TiSi in No. 65 / LDA (remark: doubtful: it includes the strain energy of another functional's geometry) / energy of formation: -0.6 eV per atom [measured: TiSi (Pnma): formation enthalpy -39.2 kcal/mol (298 K)]
PdSn4 in No. 68 / PBE (remark: doubtful: it includes the strain energy of another functional's geometry) / energy of formation: -0.2 eV per atom [measured: formation enthalpy -135 kJ/mol]
CdHgZnS3 in No. 8 / PET-OMat-S (machine-learned potential) / shear modulus (Hill average): 21.44 GPa / Young's modulus (Hill average): 57.09 GPa / Poisson's ratio (Hill average): 0.332 / longitudinal speed of sound in a polycrystal: 3.962 km/s / transverse speed of sound in a polycrystal: 1.989 km/s / elastic Debye temperature: 229.5 K
InGaN2 in Cm, (010) surface, 5.0 Å film / r²SCAN+D3(BJ)-ATM (remark: doubtful: it includes the strain energy of another functional's geometry) / surface energy: 1.8 J/m²
HfZr2S6 in P-3m1, (11-20) surface, 4.7 Å film / PBEsol (remark: doubtful: the gap is so narrow that the bands may be crossed or inverted) / calculated band gap: 0.1 eV
Ga3TeSe2, freestanding sheet / PBE / electron affinity: 3.9 eV
Si, (001)-oriented surface, hydrogen-terminated film, 8.2 Å thick / PBE / electron affinity: 3.7 eV
GaAlP2 in No. 160, (11-20)-oriented surface, film 7.7 angstroms in thickness / RPBE+D3+SOC / electron affinity: 4.2 eV
TiAs in No. 194, (11-20)-oriented surface, film 3.6 angstroms in thickness / PBEsol / surface energy: 1.2 J/m²
MoS2, P_S in a sheet, site fraction 1/24 / PBEsol (remark: doubtful) / electron affinity: 5.8 eV
SrI2 in No. 62, (001)-oriented surface, film 17.0 angstroms in thickness / PBE / surface energy: 0.3 J/m²
GaP, Pb_Ga, site fraction 1/16 / PBEsol (remark: doubtful: it includes the strain energy of another functional's geometry) / substitution energy: 2.3 eV
InScTe3 in No. 8, freestanding sheet, 1L / LDA (remark: doubtful) / ionization potential: 5.1 eV
MnP-type NiGe, (001)-oriented surface, film 5.7 angstroms in thickness / RPBE / work function: 4.1 eV
rock-salt HfN in No. 225, V_Hf×, hafnium-rich, 32 atoms/cell / SevenNet-l3i5 (machine-learned potential) / defect formation energy: 2.1 eV
hexagonal La2O2S, (11-20)-oriented surface, film 6.0 angstroms in thickness / WC / calculated smallest direct gap: 2.455 eV
Lu2Pd2In in No. 127, (100)-oriented surface, film 11.3 angstroms in thickness / PBEsol / surface energy: 1.5 J/m²
YSc3In2P6 in No. 12 / PBEsol / mean distance from P to its 6 nearest neighbours: 2.705 Å
Nb2AsP in No. 44, (010)-oriented surface, film 5.1 angstroms in thickness / RPBE (remark: doubtful: it includes the strain energy of another functional's geometry) / surface energy: 2.3 J/m²
LiSn2As2, (11-20) slab, ~8 Å thick, outermost Sn replaced by Al / PBE (remark: doubtful) / work function: 4.4 eV
GaSb, (110)-oriented surface, film 13.2 angstroms in thickness / PBE / surface energy: 0.5 J/m²
Ge2SiN4 in No. 160, C_N (site 4 of 4), x_C = 12.5% / revPBE / calculated gap between filled and empty levels: 0.000 eV
ZrPtSe3Te in No. 156, Se_Pt×, periodic cell with 24 atoms / PBEsol (remark: doubtful: the average over energy may be far from the value at the Fermi level itself, and can even change the other way) / density of states within about 0.4 eV of the Fermi level: 0.258 states/eV per atom
PbSnSe2 in No. 129 / r2SCAN (remark: doubtful: it includes the strain energy of another functional's geometry) / energy of formation: -0.6 eV per atom